DFT results

| formula | space group | system | functional | remark | result | experimental value |
|---|---|---|---|---|---|---|
| Sn2Si | P3m1 | - | GFN1-xTB (tight binding) | - | compression modulus 60 GPa | - |
| trigonal ordered Ga0.5Al0.5N | P3m1 | - | PW91 | - | theoretical direct band gap 2.643 eV | - |
| rhombohedral Cu2PtNi | R3m | - | MACE-MPA-0 (machine-learned potential) | - | elastic modulus C44 57.80 GPa; Poisson's ratio from the Hill-averaged bulk and shear moduli 0.326; longitudinal sound speed in the polycrystalline material 4.697 km/s; shear sound speed (polycrystalline) 2.387 km/s; Debye temperature (elastic) 339.3 K | - |
| monoclinic Fe2Ni | C2/m | -0.5% (001) biaxial strain | DFT (PBEsol) | - | DOS near EF (about ±0.2 eV) 0.963 states/eV per atom; spin polarisation in the vicinity of the Fermi level -7.22 %; highest spin magnetic moment among all atomic sites 2.416 μ_B; total energy per atom referenced to zero strain 0.428 meV per atom; average in-plane stress (tensile positive) -1.190 GPa | - |
| cubic KZn2 | Fd-3m | - | DFT (PBEsol) | - | ΔHf 0.2 eV atom⁻¹ | - |
| InN | - | +1.5% (0001) biaxial strain | PBE0 | - | theoretical band gap Eg 1.3 eV | unstrained InN (P63mc): band gap 0.7 eV (300 K, direct) |
| trigonal MoSeTe | P-3m1 | -2.4% (0001) biaxial strain | PET-OMAD-S+D3(BJ) (machine-learned potential) | - | cell volume per atom 20 Å^3/atom | - |
| trigonal ordered WS0.5Se1.5 | P-3m1 | - | PBE+D3(BJ) | - | theoretical band gap Eg 0.6 eV | - |
| bcc Ta | - | - | DFT (PBEsol) | - | DOS near EF (about ±0.2 eV) 1.305 states/eV per atom; ⟨vF⟩ 6.117 10⁵ m/s | - |
| AlIn4GaS6 | - | two-dimensional structure, constrained to the AlIn4GaSe6 lattice | HSE06@PBE | - | theoretical band gap Eg 1.8 eV | - |
| tetragonal Cu3Fe2Ni5 | P4/mmm | - | DFT (PBE) | - | ΔHf 0.0 eV atom⁻¹ | - |
| rhombohedral ordered In0.6Al0.4P | R3m | - | MACE-MPA-0 (machine-learned potential) | - | Voigt–Reuss–Hill shear modulus 34.68 GPa; E_Hill 90.92 GPa; elastic modulus C11 135.8 GPa; elastic modulus C12 57.00 GPa; elastic modulus C13 46.98 GPa; elastic modulus C33 147.3 GPa | - |
| rock-salt PbTe | - | under uniaxial strain of +1.2% in the [001] direction | DFT (PBEsol) | - | cell volume per atom 34 Å^3/atom | unstrained PbTe (Fm-3m): volume 33.73 Å³/atom (diffraction) |
| tetragonal ordered Ga0.8Al0.2N | I-4m2 | -0.75% (100) biaxial strain | DFT (PBE) | - | orientationally averaged effective hole mass (harmonic average) 0.426 mₑ; total energy per atom referenced to zero strain 1.664 meV per atom; average in-plane stress (tensile positive) -2.969 GPa | - |
| TlGaBi2 | P-4m2 | - | MACE-MPA-0 (machine-learned potential) | doubtful | ΔHf 0.0 eV atom⁻¹ | - |
| VMoTe4 | - | two-dimensional structure | DFT (PBEsol) | - | DOS near EF (about ±0.2 eV) 0.467 states/eV per atom | - |